When BiSbSe$_3$ in Cc is calculated with WC (remark: without LO-TO splitting), the ω$_{max}$(Γ) is 186 cm⁻¹.

We ran DFT-PBEsol on a 2D sheet of zirconium diselenide and found that its mean nearest-neighbour distance is 2.676 Å, its thickness between the outermost atoms is 3.161 Å, its unit-cell edge length a is 3.741 Å and its average distance from the Zr site to its 6 nearest neighbors is 2.676 Å.

We ran DFT-r2SCAN on HfTaN in Pm and found that its formation energy is -1.24 eV/atom.

We ran DFT-PBE on alpha-cristobalite SiO2 in P43212 (+1% uniaxial strain along [110]) and found that its strain energy is 0.128 meV/atom and its uniaxial stress (tension positive) is 0.557 GPa.

We ran SevenNet-l3i5 (machine-learned potential) on strontium iron niobate in P4/mmm and found that its mean atomic volume is 13.2 Å3/atom.

When Fe$_2$CoNi$_2$ in R$\bar{3}$m (under biaxial strain of -1.5% in the (0001) plane) is calculated with DFT-PBEsol, the unit-cell edge length a is 2.425 Å, the lattice constant c is 30.84 Å, the D$_{calc}$ is 9.135 g/cc, the mean nearest-neighbour distance is 2.425 Å, the smallest first-neighbour distance of iron is 2.425 Å and the d$_{max}$ from Fe to its first coordination shell is 2.562 Å.

We ran MACE-MPA-0 (machine-learned potential) on ordered Si$_{0.5}$Sn$_{0.5}$ in P$\bar{6}$m2 and found that its G$_{VRH}$ is 22.03 GPa, its Hill Young's modulus E$_H$ is 58.61 GPa, its elastic tensor component C$_{11}$ is 84.77 GPa, its elastic tensor component C$_{12}$ is 47.26 GPa, its elastic tensor component C$_{13}$ is 33.06 GPa and its elastic tensor component C$_{33}$ is 122.6 GPa.

When fluorite strontium chloride (in the BaCl$_2$ lattice) is calculated with DFT-PBEsol (remark: doubtful), the electron effective mass is 0.39 m_e.

When monoclinic barium bismuthate in C2/m is calculated with RPBE, the mean atomic volume is 18.1 Å3/atom. In experiments on it, the volume is 16.51 Å³/atom (diffraction).

We ran PET-OMat-S (machine-learned potential) on CuCrHfSe$_4$ in P2/m (+2% [001] uniaxial strain) and found that its strain energy is 1.373 meV/atom and its uniaxial stress (tension positive) is 1.049 GPa.

We ran DFT-PBE on HFeSe2 in Pnnm (+2% biaxial strain in the (001) plane) and found that its mean atomic volume is 14.7 Å3/atom.

We ran DFT-PBE on Cu$_3$Au$_3$Sn$_2$ in P$\bar{6}$m2 and found that its density of states within about 0.2 eV of the Fermi energy is 0.267 states/eV per atom.

When Au$_3$TaSe$_2$Te$_2$ in Cmm2 is calculated with DFT-PBEsol, the directional harmonic mean hole mass ⟨1/m$_h$*⟩⁻¹ is 0.295 m_e, the G$_{VRH}$ is 17.86 GPa, the Hill Young's modulus E$_H$ is 45.48 GPa, the Poisson's ratio (Hill) is 0.274 and the v$_L$ (polycrystal) is 2.569 km s⁻¹.

When BaSr$_2$Ti$_3$O$_9$ in P$\bar{3}$m1 (under biaxial strain of +0.5% in the (0001) plane) is calculated with rigid-ion Morse (force field), the mean atomic volume is 12.4 Å3/atom.

When alpha-bismuth triborate in C2 (under biaxial strain of +2.25% in the (100) plane) is calculated with DFT-PBE, the electron effective mass is 0.97 m_e.

We ran PET-MAD-S 1.6 (machine-learned potential) on In4PAs3 in Cm and found that its mean atomic volume is 27.7 Å3/atom.